DFT results

We ran r2SCAN+D3(BJ) on a two-dimensional (2D) nanosheet of hexagonal TiTe₂ in P6₃mc (2 layers) and found that its WF is 4.96 eV. As measured, TiTe2 (1T-CdI2 type, P-3m1) has a work function of 5.5 eV ((001) face, very-low-energy electron diffraction).

When the (100) surface of La2Sc2Ge2N in I4/mmm (10.9 Å film) is calculated with N12, the WF is 2.68 eV.

We ran v2-sregTM on the (1 0 0) face of tetragonal Zr₄CoNi in I422 (12.7 Å film) and found that its WF is 3.02 eV.

When the (11-20) surface of AuCu2Sn3 in R-3 (7.3 Å film) is calculated with optB88-vdW, the WF is 4.29 eV.

We ran HSEsol on the (1 0 0) face of tetragonal BaMg₂Si₂ in I4/mmm (9.2 Å film) and found that its WF is 3.04 eV.

We ran HSE06+D3(BJ) on a two-dimensional (2D) nanosheet of tetragonal FeRhSe₂ in P-4m2 (3 layers) and found that its WF is 4.18 eV.

We ran GGA-PBEsol on the (100) surface of YZnRhGe2 in I-4m2 (4.0 Å film) and found that its WF is 4.03 eV.

We ran GGA-PBEsol on a (11-20) film of CuCoS2 (about 12 Å thick (on the ordered crystal's own axes), with Zn for the outermost Co) and found that its WF is 5.32 eV.

We ran GGA-PBEsol on the (1 1 0) face of tetragonal Ti₄Ag₃ in I4/mmm (6.1 Å film) and found that its WF is 4.03 eV.

We ran r2SCAN+rVV10 on a sheet of 2H-NbTe2 in P63/mmc (3 layers) and found that its WF is 5.30 eV.

We ran WC on the (1 0 1) face of tetragonal Zr₂Sn in I4/mmm (13.8 Å film) and found that its WF is 2.78 eV.

When a two-dimensional (2D) nanosheet of rhombohedral Sn₂Se₃ in R-3m (1 layer) is calculated with rVV10, the WF is 5.30 eV.